According to DFT (LDA), ordered AlP0.25As0.75 (#38) has an atomic volume of 22 Å³/atom.
According to MACE-MPA-0 (machine-learned potential), L10 IrV (P4/mmm) has an atomic volume of 14 Å³/atom. Measurements on it find a volume of 14.00 Å³/atom (diffraction).
At the CHGNet 0.3.0 (machine-learned potential) level, layered hexagonal AlN shows an atomic volume of 10 Å³/atom. Measurements on AlN (P63mc) find a volume of 10.43 Å³/atom (diffraction).
According to SevenNet-l3i5+D3(BJ) (machine-learned potential), Co4SiGe3 (R3) has an atomic volume of 12 Å³/atom.